compound & space group & system & theory & remark & computed Eg [eV] & measured \\
\hline
Li3NpS4 & Pmmm & - & r2SCAN & - & 0.0 & - \\
Hf3O5 & C2/c & - & HSE06 & doubtful & 0.2 & - \\
RbGeCl3 & Pmn21 & - & HSE06 & - & 4.2 & RbGeCl3 (P21/m): optical gap 3.9 eV (powder, UV-visible absorption edge) \\
WO3 & P6/mmm & on the lattice of UO3 & r2SCAN & - & 0.0 & unstrained WO3 (γ, monoclinic I): band gap 2.6 eV (298 K) \\